ZrSn3S8 (R-3m), uniaxial strain ∥ [0001]: +0.8% by r2SCAN+D3(BJ)-ATM → frequency of the lowest Γ-point optical mode (negative values denote imaginary frequencies) 26.25 cm-1
CuZnO2 (P-4m2) by LDA → frequency of the lowest Γ-point optical mode (negative values denote imaginary frequencies) 105.3 cm-1
lead selenide, isolated sheet, biaxial strain ε_∥ = +2% by PW91 → frequency of the lowest Γ-point optical mode (negative values denote imaginary frequencies) -25.18 cm-1
In2AlGaN3As (Cm) by PBEsol → frequency of the lowest Γ-point optical mode (negative values denote imaginary frequencies) 52.26 cm-1
YCuTe2 (P3m1), (10-10) in-plane biaxial strain of +2.4% by PBEsol → frequency of the lowest Γ-point optical mode (negative values denote imaginary frequencies) 65.37 cm-1
half-Heusler HfNiSi, P = 4 GPa by PBE → frequency of the lowest Γ-point optical mode (negative values denote imaginary frequencies) 245.9 cm-1, signed birefringence (n_ε − n_ω) 0.000
HfMg (Cmcm) by PET-OMAD-S (machine-learned potential) → frequency of the lowest Γ-point optical mode (negative values denote imaginary frequencies) -25.56 cm-1
TaSiC2 (P6_3mc) by PET-MAD-S 1.6 (machine-learned potential) → frequency of the lowest Γ-point optical mode (negative values denote imaginary frequencies) 71.39 cm-1
Al2Cu (P-3m1), +2% biaxial strain parallel to (0001), zero out-of-plane strain by EAM (force field) → frequency of the lowest Γ-point optical mode (negative values denote imaginary frequencies) 144.4 cm-1
CuAu-ordered Ga0.5Al0.5N, uniaxial ε_[001] = -3%, ε_⊥ = 0 by PBEsol → frequency of the lowest Γ-point optical mode (negative values denote imaginary frequencies) 257.7 cm-1, ε_∞ (isotropic average) 5.124; vs measured: Ga0.5Al0.5N (alloy, P63mc): electronic permittivity 4.4 (film, in the basal plane, infrared ellipsometry)
GaAlBAs3 (P3m1), (0001) in-plane biaxial strain of +1.6% by r2SCAN → frequency of the lowest Γ-point optical mode (negative values denote imaginary frequencies) 65.43 cm-1
hR3-calcium disilicide, (0001) in-plane biaxial strain of +1.2% by PET-OMat-S (machine-learned potential) → frequency of the lowest Γ-point optical mode (negative values denote imaginary frequencies) 153.0 cm-1
nickel oxide (P4_2/mmc) by PBEsol → frequency of the lowest Γ-point optical mode (negative values denote imaginary frequencies) 215.8 cm-1
ordered Mg0.75Zn0.25O (Cmmm) by rigid-ion Morse (force field) → frequency of the lowest Γ-point optical mode (negative values denote imaginary frequencies) 170.2 cm-1
Ga2Sb2S3Te3 (Cm) by PET-OMat-S+D3(BJ) (machine-learned potential) → frequency of the lowest Γ-point optical mode (negative values denote imaginary frequencies) 23.90 cm-1
Ta2Br (C2/m) by PET-MAD-S 1.6 (machine-learned potential) → frequency of the lowest Γ-point optical mode (negative values denote imaginary frequencies) 36.61 cm-1